Ga<sub>4</sub>In<sub>2</sub>S<sub>3</sub>Se<sub>3</sub> (Cm) | r2SCAN+D3(BJ) | lattice constant a 19.55 Å | lattice constant b 3.744 Å | lattice constant c 8.338 Å | density 4.736 g/cm³ | mean distance to the nearest neighbour 2.406 Å | β of the conventional cell 104.7 °
Mn<sub>5</sub>Ni<sub>4</sub>Pt<sub>3</sub> (Pm) | PBEsol (remark: not the ground state) | density 12.08 g/cm³ | mean distance to the nearest neighbour 2.538 Å | lattice constant a 5.227 Å | lattice constant b 3.689 Å | lattice constant c 8.159 Å | β of the conventional cell 107.0 °
AgBr<sub>4</sub>Sb (P2/m), neutral Ag self-interstitial, 24-atom cell | PBE+D3(BJ) | largest shift of a host atom 0.194 Å
ordered Ta<sub>0.5</sub>Nb<sub>0.5</sub>C (P4/mmm), (110)-oriented surface, 6.6 Å film | LDA (remark: doubtful) | density of states within about 0.2 eV of the Fermi level 0.427 states/eV per atom
rocksalt lanthanum monoarsenide (Fm-3m), (001)-oriented surface, 15.3 Å film | revPBE (remark: doubtful: it includes the strain energy of another functional's geometry) | surface energy 0.47 J/m²
FeNiP<sub>4</sub> (P2/m) | PBEsol | energy of formation -0.57 eV per atom
MoN<sub>4</sub>TaW<sub>2</sub> (P3m1), neutral W-on-Mo antisite, 32-atom cell | r2SCAN+SOC | density of states within about 0.4 eV of the Fermi level 0.325 states/eV per atom
CoCu<sub>2</sub> (P-3m1) | EAM (force field) | shear modulus (Hill average) 55.79 GPa | Young's modulus (Hill average) 146.9 GPa | elastic constant C11 235.7 GPa | elastic constant C12 97.31 GPa | elastic constant C13 72.17 GPa | elastic constant C33 244.9 GPa
Pb2HfTiO6 (Amm2) | MACE-MPA-0 (machine-learned potential) | volume 14.0 Å³ per atom
CrGeTe<sub>3</sub>, free-standing 2D crystal | HSE03 | largest spin moment on one atom 3.362 μB
ordered ZnSe<sub>0.4</sub>Te<sub>0.6</sub> (Cm), In at the Zn position (site 1 of 5), 1 in 15 | PBE | lattice constant a 7.424 Å | lattice constant b 4.285 Å | lattice constant c 17.59 Å | mean distance from the doped site to its 4 nearest neighbours 2.867 Å | change in volume per atom 2.758 %
Heusler AlRu<sub>2</sub>Ti, (110)-oriented surface, 12.8 Å film | r2SCAN+SOC (remark: doubtful: it includes the strain energy of another functional's geometry) | surface energy 2.46 J/m²
potassium aluminium molybdate (P-3m1), neutral Mo-site vacancy, 36-atom cell, from the pure elements | vdW-DF-cx (remark: doubtful: it includes the strain energy of another functional's geometry) | defect formation energy 12.05 eV
K3Cl2Br (P-3m1) | HSE06@PBE | calculated widest gap near the Fermi level 5.668 eV | calculated gap between filled and empty levels 5.668 eV
molybdenum(IV) sulfide, free-standing 2D crystal, under +1.5% of biaxial strain in its plane | LDA | ionization potential 6.15 eV
Cu<sub>6</sub>Zn (C2/m), (100)-oriented surface, 10.3 Å film | PBEsol | mean distance to the nearest neighbour 2.494 Å | distance between the film's outermost nuclei 9.283 Å | shortest distance between two atoms 2.465 Å
Al<sub>6</sub>Pt<sub>6</sub>W (Cm), neutral Al-site vacancy (site 4 of 4), 26-atom cell | PBEsol | density of states within about 0.4 eV of the Fermi level 0.413 states/eV per atom
cubic zirconium mononitride, O at the N position, 1 in 16 | PBEsol | lattice constant a 4.553 Å | mean distance from the doped site to its 6 nearest neighbours 2.360 Å | change in volume per atom 0.122 %
C<sub>2</sub>SiTa (P6<sub>3</sub>mc) | PBE | bulk modulus 199 GPa
CdS<sub>3</sub>Se<sub>3</sub>Zn<sub>5</sub> (P3m1), neutral S-on-Se antisite (next to 3 Cd and 1 Zn), 36-atom cell | r²SCAN | mean outward shift of the defect site's first shell of neighbours -0.088 Å | largest shift of a host atom 0.105 Å
MoSSe (Cm), free-standing 2D crystal, 2 layers | HSE06@PBE | ionization potential 5.44 eV
AlGaInSb<sub>3</sub> (Imm2), (100)-oriented surface, 6.6 Å film | PBEsol (remark: doubtful) | work function 4.64 eV
Ta2O5 (Cmmm), (010) surface, 6.5 Å film | LDA | calculated band gap 1.83 eV [experiment: bulk Ta2O5 (Amm2): band gap 4.0 eV (powder, diffuse reflectance)]
Sc2InGaO6 (P-3m1), (10-10) surface, 11.7 Å film | HSE06 | ionization potential 6.33 eV